AuMgCeLi [P4/nmm] by r2SCAN meta-GGA => computed energy gap 0.00 eV
VNbCrO6 [C2] by HSE06 hybrid DFT => computed energy gap 2.43 eV
AlPO4 [R-3m] by HSE06 hybrid DFT => computed energy gap 7.07 eV [measured: AlPO4 (phase not stated): optical gap = 8.1 eV]
LuBr3 [R-3] by HSE06+D3 => computed energy gap 5.09 eV
Rh2O3 [C2/m], start: r²SCAN by GW (G0W0 from r2SCAN) => computed energy gap 1.78 eV [measured: Rh2O3 (Rh2O3-I, corundum, R-3c): optical gap = 1.22 eV (indirect, weak transition near 830 nm, reflectance)]
InCdNa [P-6m2] by r2SCAN meta-GGA => computed energy gap 0.00 eV
NaLi3Cl4 [Pm-3m] by DD-r2SCANH => computed energy gap 9.35 eV
BaSeS [Cc] by HSE06 hybrid DFT => computed energy gap 2.16 eV
InAgS2 [R-3m] by HSE06 hybrid DFT => computed energy gap 0.86 eV [measured: InAgS2 (tetragonal chalcopyrite-type): band gap = 1.87 eV]
RaTe2 [I4/mcm] by HSE06 hybrid DFT => computed energy gap 1.24 eV
Sn3Pb2Te5 [R3m] by r2SCAN meta-GGA => computed energy gap 0.65 eV
Be2Rh2Gd [P-3m1] by DFT (PBE) => computed energy gap 0.00 eV
Hf5Ca2O12 [P-1] by HSE06 hybrid DFT => computed energy gap 6.01 eV
LiSnCl3 [P63] by r2SCAN+rVV10 => computed energy gap 3.85 eV
ThCs2O3 [P6_3/mcm] by HSE06 hybrid DFT => computed energy gap 3.73 eV
Rb4O6 [R3c] by HSE06 hybrid DFT => computed energy gap 0.00 eV
CdRh2Sm2H2 [P4/mbm] by r2SCAN meta-GGA (remark: 4f levels left out) => computed energy gap 0.00 eV
PdLu2N2 [I4/mmm] by r2SCAN meta-GGA => computed energy gap 0.00 eV
GeSiO4 [C2] by HSE06 hybrid DFT => computed energy gap 6.23 eV
HfO2 [Pmn2_1] by HSE06 hybrid DFT => computed energy gap 5.48 eV [measured: HfO2 (phase not stated): band gap = 5.5 eV (approximate)]
AlTl2F5 [P4/mmm] by r2SCAN meta-GGA => computed energy gap 4.26 eV
Cs2InAlH6 [Cmcm] by HSE06 hybrid DFT => computed energy gap 1.38 eV
Au3LiNa4O4 [Pmn2_1] by DD-r2SCANH with spin-orbit coupling => computed energy gap 3.17 eV
SnSb2Te4 [R-3m] by HSE06 hybrid DFT => computed energy gap 0.46 eV
MgLi4N2 [R-3m] by r2SCAN meta-GGA => computed energy gap 2.65 eV
PtMnLa [Pnma] by DFT (PBEsol) => computed energy gap 0.00 eV
NbOI2 [C2] by HSE06+D3 => computed energy gap 1.72 eV [measured: NbOI2 (C2): optical gap = 1.74 eV (nanostructure, 100 nm, optical absorption)]
SrBaCs2Sb2 [P4/nmm] by HSE06 hybrid DFT => computed energy gap 1.71 eV
Ni2MgH3 [Cmce] by r2SCAN meta-GGA => computed energy gap 0.00 eV
Cu2BeS2 [I-42d] by r2SCAN+rVV10 => computed energy gap 1.35 eV
B1 CaTe by r2SCAN+rVV10 => computed energy gap 1.88 eV [measured: optical gap = 4.1 eV]
Be2Na3Ge3As [Cmcm] by HSE06 hybrid DFT => computed energy gap 0.38 eV